Simulation summary

PBEsol run on trigonal Ru2IrO6 in #164, -0.8% biaxial strain in the (0001) plane finished: DOS within ~0.2 eV of EF = 0.372 states/eV per atom, E_strained − E_unstrained = 1.410 meV/atom, mean biaxial stress (tension positive) = -2.849 GPa
HSE12s run on orthorhombic Al2PN in #38 finished: calculated energy band gap = 1.0 eV
HSE12s run on orthorhombic MgLa3N in #47 finished: calculated energy band gap = 0.0 eV
WC run on BaSr3Pd in I4mm finished: calculated energy band gap = 0.0 eV
optB88-vdW run on trigonal NiCuAl4 in #156 finished: DOS within ~0.2 eV of EF = 0.345 states/eV per atom
LDA run on monoclinic ordered ZnSiAs1.5Sb0.5 in #5 finished: formation energy from the elements = 0.0 eV per atom
optPBE-vdW run on tetragonal ordered Cd0.5Zn0.5GeAs2 in #82, -0.8% uniaxial strain along [001] finished: volume per atom = 25 Å^3/atom
r²SCAN+rVV10 run on orthorhombic CoFe in #62 finished: volume per atom = 11 Å^3/atom [measured: CoFe (Pm-3m): volume 11.66 Å³/atom (diffraction)]